Computed values

1. Ir2Pt (I4/mmm), (100) surface, 5.5 Å film: DFT (r2SCAN) theoretical bandgap 0.00 eV
2. tetragonal CoPdZr4 (P4/mcc, tetragonal), (110)-oriented surface, slab thickness = 9.1 Å: hybrid DFT (HSE06) theoretical bandgap 0.00 eV
3. rhombohedral CdCl6Rb2Sn (R-3, rhombohedral), (10-10)-oriented surface, slab thickness = 4.4 Å: DFT (r2SCAN) theoretical bandgap 4.34 eV
4. tetragonal AuBaGeIn2 (I4mm, tetragonal), (100)-oriented surface, slab thickness = 4.7 Å: HSEsol theoretical bandgap 0.00 eV
5. rhombohedral AlC2Nb (R-3m, rhombohedral), (11-20)-oriented surface, slab thickness = 4.7 Å: hybrid DFT (HSE06) theoretical bandgap 0.00 eV
6. orthorhombic As3Ga5NP (Imm2, orthorhombic), (100)-oriented surface, slab thickness = 7.6 Å: HISS theoretical bandgap 1.24 eV
7. monoclinic ordered Ta0.5Nb0.5Ge2 (C2/m, monoclinic), (100)-oriented surface, slab thickness = 8.5 Å: DFT (PBEsol) theoretical bandgap 0.00 eV
8. AgInSr3, (001)-oriented slab, t_film ≈ 11 Å, surface ∥ parent {110}_tet, Ga replacing the outermost In: vdW-DF-C09 theoretical bandgap 0.00 eV
9. orthorhombic Br5Fr4Rb (Immm, orthorhombic): HISS theoretical bandgap 5.45 eV
10. tetragonal ordered CsRbTe0.25Se0.75 (I4mm, tetragonal): DFT (PBEsol) theoretical bandgap 1.84 eV
11. orthorhombic FNiO2 (C2221, orthorhombic): hybrid DFT (HSE06) (remark: doubtful: a missing or small moment may come from starting with too little spin, or none) theoretical bandgap 0.00 eV
12. tetragonal ordered EuRhAl4Si0.5Ge1.5 (I4mm, tetragonal): DFT (r2SCAN) theoretical bandgap 0.00 eV
13. V3Ga2 (P4/mbm), (100) surface, 13.0 Å film: hybrid DFT (HSE06) theoretical bandgap 0.00 eV
14. tetragonal Co4Cr (I4/m, tetragonal), (001)-oriented surface, slab thickness = 3.4 Å: hybrid DFT (HSE06) theoretical bandgap 0.00 eV
15. orthorhombic BaO3 (Aea2, orthorhombic), (010)-oriented surface, slab thickness = 7.1 Å: HSEsol+SOC theoretical bandgap 4.41 eV
16. tetragonal CoGaGe (P4/nmm, tetragonal), (100)-oriented surface, slab thickness = 9.8 Å: DFT (PBEsol) theoretical bandgap 0.00 eV
17. YPdAuIn (F-43m): hybrid DFT (HSE06) theoretical bandgap 0.00 eV
18. alpha-NaS2Sb, (001)-oriented surface, slab thickness = 14.2 Å: DFT (PBEsol) theoretical bandgap 0.38 eV [lab value: bulk NaS2Sb (monoclinic, C2/c): band gap = 1.73 eV (powder, 300 K, UV-Vis diffuse reflectance)]
19. MgCdZnSe3 (P63mc): GAM theoretical bandgap 1.27 eV
20. orthorhombic Co4Ge2Si2Ta3 (Immm, orthorhombic): HSE12s theoretical bandgap 0.00 eV
21. monoclinic ordered Ga2S1.5Te1.5 (Cm, monoclinic), isolated sheet, 1-layer-thick film: r²SCAN+D3(BJ)+SOC theoretical bandgap 0.00 eV
22. Ag2Cu3In (Cm), (010) surface, 4.6 Å film: DFT (PBEsol) theoretical bandgap 0.00 eV
23. hexagonal Au3Cu2Zr3 (P-62m, hexagonal), (10-10)-oriented surface, slab thickness = 11.9 Å: hybrid DFT (HSE06) theoretical bandgap 0.00 eV
24. cubic SSeSn (F-43m, cubic): mTASK theoretical bandgap 1.75 eV [lab value: SSeSn (alloy, P-3m1): band gap = 1.59 eV (nanostructure, diffuse reflectance)]
25. Sr2YCu3O6 (P4/mmm), (101) surface, 10.7 Å film: hybrid DFT (HSE06) theoretical bandgap 0.00 eV
26. Zr2CrTiMn2 (Cmcm): HISS (remark: doubtful: it relaxed to a cell whose proportions differ from the given one's by over 8%) theoretical bandgap 0.00 eV
27. SrV2O6 (C2/c), (001) surface, 11.2 Å film: DFT (r2SCAN) theoretical bandgap 3.07 eV
28. tetragonal CoRh4V4 (I4/mmm, tetragonal): HISS theoretical bandgap 0.00 eV
29. tetragonal HfIn3Pd4 (I4/mmm, tetragonal): hybrid DFT (HSE06) theoretical bandgap 0.00 eV
30. orthorhombic ordered Ge0.75Si0.25 (Pmm2, orthorhombic), (010)-oriented surface, hydrogen-terminated film, 19.5 Å thick: DFT-LDA theoretical bandgap 0.34 eV
31. tetragonal ordered Hf0.5Zr0.5O2 (I41/amd, tetragonal): DFT (r2SCAN) theoretical bandgap 4.03 eV
32. Ti3W2Zn, (110) film, about 9 Å thick, with Hf for the outermost Ti: HSEsol theoretical bandgap 0.00 eV